## KPt(CN)3 (C2)
HSE06, on the structure from r²SCAN results
ion-clamped dielectric constant from the HSE06 hybrid functional: 2.68

## Li2CN2 (I4/mmm)
HSE06, on the structure from r²SCAN results
ion-clamped dielectric constant from the HSE06 hybrid functional: 2.61

## PbSeO3 (P21/m)
HSE06, on the structure from r²SCAN results
ion-clamped dielectric constant from the HSE06 hybrid functional: 4.12

## scheelite-type BaWO4 (I4_1/a)
HSE06, on the structure from r²SCAN results
ion-clamped dielectric constant from the HSE06 hybrid functional: 3.16

## Cs2PbF4 (I4/mmm)
HSE06, on the structure from r²SCAN results
ion-clamped dielectric constant from the HSE06 hybrid functional: 2.46

## gamma-TeO2 (P2_12_12_1)
HSE06, on the structure from r²SCAN results
ion-clamped dielectric constant from the HSE06 hybrid functional: 4.33
lab value: TeO2 (alpha, tetragonal paratellurite, P41212): electronic permittivity = 5.38 (single crystal, along c, 300 K, FT-IR reflectance)

## Mg(SCN)2 (C2/m)
HSE06, on the structure from r²SCAN results
ion-clamped dielectric constant from the HSE06 hybrid functional: 3.01

## AsPO4 (Cc)
HSE06, on the structure from r²SCAN results
ion-clamped dielectric constant from the HSE06 hybrid functional: 3.12

## Na2O2 (P-62m)
HSE06, on the structure from r²SCAN+rVV10 results
ion-clamped dielectric constant from the HSE06 hybrid functional: 2.29

## K2Zn(N3)4 (I-42m)
HSE06, on the structure from r²SCAN results
ion-clamped dielectric constant from the HSE06 hybrid functional: 2.38

## ZnC4O4 (I-4)
HSE06, on the structure from r²SCAN results
ion-clamped dielectric constant from the HSE06 hybrid functional: 3.12

## HgGaF4 (P-1)
HSE06, on the structure from r²SCAN results
ion-clamped dielectric constant from the HSE06 hybrid functional: 2.61